{"compound": "SrAl2Ga2", "space_group": "P-3m1", "method": "PW91", "remark": "doubtful: the k-mesh, or the interpolation on it, may be too coarse", "volume [Å³ per atom]": 24.4}
{"compound": "AlInO₃", "space_group": "R3c", "system": "+1.5% biaxial strain in the (0001) plane", "method": "SevenNet-0 (machine-learned potential)", "remark": "without LO-TO splitting", "highest-frequency Γ mode without LO–TO splitting [cm^-1]": 632}
{"compound": "LiInS2", "space_group": "Pna21", "system": "+1.5% shear strain between [100] and [010]", "method": "PBE+D3(BJ)", "E_strain [meV/atom]": 0.248, "stress in shear [GPa]": 0.235}
{"compound": "Ag₂Cd₃Cu₇", "space_group": "P4̄m2", "method": "AM05", "remark": "doubtful: it includes the strain energy of another functional's geometry", "E_form [eV per atom]": 0.07}
{"compound": "Fe2GeS2Se", "space_group": "Pc", "method": "GGA-PBEsol", "a-axis lattice constant [Å]": 5.700, "b-axis lattice constant [Å]": 5.618, "c-axis lattice parameter [Å]": 5.713, "ρ_calc [g cm⁻³]": 6.429, "mean NN distance [Å]": 2.214, "cell angle beta (conventional cell) [deg]": 112.4}
{"compound": "CdSSe4", "space_group": "Pmn21", "system": "-0.8% uniaxial strain along [100]", "method": "MACE-MPA-0+D3(BJ) (machine-learned potential)", "E_strain [meV/atom]": 0.215, "tension-positive uniaxial stress [GPa]": -0.277}
{"compound": "CdI2-type I₂Mg", "system": "+1.6% biaxial strain in the (0001) plane, other dimensions held", "method": "r²SCAN+rVV10", "calculated minimum direct energy gap [eV]": 4.219}
{"compound": "BiSbSeTe₂", "system": "two-dimensional structure", "method": "GGA-PBE", "average electron effective mass [m_e]": 0.10}
{"compound": "ordered Zr₀.₅Ti₀.₅TaSi", "space_group": "Amm2", "system": "at 6 GPa", "method": "r²SCAN", "volume [Å³ per atom]": 16.3}
{"compound": "ordered Cd₀.₇₅Zn₀.₂₅Se", "space_group": "Pm", "method": "HSE06@PBE", "calculated minimum direct energy gap [eV]": 1.569}
{"compound": "L12 Ir₃Ta", "space_group": "Pm3̄m", "method": "GGA-PBEsol", "remark": "doubtful: it includes the strain energy of another functional's geometry", "E_form [eV per atom]": -0.68}
{"compound": "CdS₂SeZn₂", "space_group": "Imm2", "method": "DFT-LDA", "calculated Eg [eV]": 1.04}
{"compound": "LaLuCO", "space_group": "R3m", "system": "+3% uniaxial strain along [0001], other dimensions held", "method": "SevenNet-0 (machine-learned potential)", "E_strain [meV/atom]": 6.627, "tension-positive uniaxial stress [GPa]": 3.970}
{"compound": "LaLuO3", "space_group": "C2/m", "system": "+2% uniaxial strain along [100]", "method": "HSE06@PBE", "calculated Eg [eV]": 5.70, "experiment": "LaLuO3 (Pnma): optical gap 5.6 eV (at an unstated temperature, on a single crystal)"}
{"compound": "HfO₈Ti₂W", "space_group": "Imm2", "system": "-2.4% uniaxial strain along [010]", "method": "SevenNet-l3i5 (machine-learned potential)", "volume [Å³ per atom]": 11.5}
{"compound": "Fe₂MnNi₉", "space_group": "P3̄m1", "system": "+3% uniaxial strain along [11-20]", "method": "GGA-PBEsol", "volume [Å³ per atom]": 10.8}